Computed values

With HSE06, we obtain for EuCdGeSe4 (space group Ama2, orthorhombic) a spin moment at the Eu site of 6.94 Bohr magnetons.

Experiment gives TlAsS2 (P21/c) a band gap of 2.25 eV (lorandite, single crystal, polarized optical spectroscopy). With HSE06, we obtain for TlAsS2 (space group P21/c) a theoretical lowest direct bandgap of 2.52 eV.

Experimentally, CdO (Fm-3m) has a zone-centre LO phonon of 65.5 meV. Calculations on CdO (space group Fm-3m, cubic) with revPBE (remark: the same as without the splitting, since it is a metal in revPBE) yield a highest zone-centre mode frequency (LO/TO splitting included) of 213 cm-1.

Measurements on ThS (Fm-3m) find a formation enthalpy of -418.7 kJ/mol (face-centred cubic). With B3LYP, we obtain for ThS (space group Fm-3m, cubic) a ΔHf of -1.93 eV per atom.